- YbSr6Ba2S9 in P-31m: r²SCAN+rVV10 ΔHf -2.45 eV per atom
- SnGe2O6 in P4_2/mnm: r²SCAN+U shear modulus μ 126 GPa, tensile modulus 320 GPa
- MoMgN2 in P-6m2: r²SCANh computed smallest direct band-gap energy Eg,dir 1.80 eV, computed band gap with SOC 0.79 eV, density 6.38 g/cm^3, signed distance to the hull of all other phases (positive above) 42 meV per atom
- SnPO4 in P21/c: HSE06 computed electronic band gap 4.78 eV
- CeAl2 (cerium dialuminide) in I4_1/amd: r2SCAN ΔHf -0.44 eV per atom; vs observed: CeAl2 (Fd-3m): formation enthalpy = -150 kJ/mol (give or take 0.021, at 300 K, by direct isoperibol calorimetry)
- AuPaO4 in I4/mcm, neutral O vacancy: r2SCAN total magnetic moment difference (cell with one vacancy minus perfect cell) 0.00 Bohr magnetons
- ZrMg3Li2O6 in C2/m: HSE06 computed electronic band gap 6.34 eV
- Ni3Th3Sb4 in I-43d: DD-r²SCANH with spin-orbit coupling computed electronic band gap 0.93 eV